{"compound": "rhombohedral Sc4Rh2Cu", "space_group": "No. 166", "method": "r²SCAN", "mean atomic volume [Å^3/atom]": 19}
{"compound": "orthorhombic strontium niobium oxynitride (SrNbO2N)", "space_group": "No. 46", "method": "HSE", "computed min. direct gap [eV]": 2.63, "computed fundamental gap including spin–orbit effects [eV]": 2.61, "observed": "SrNbO2N (perovskite): optical gap 1.8 eV (powder, approximate value); SrNbO2N (perovskite, I4/mcm): band gap 1.8 eV (powder, UV-vis diffuse reflectance spectroscopy)"}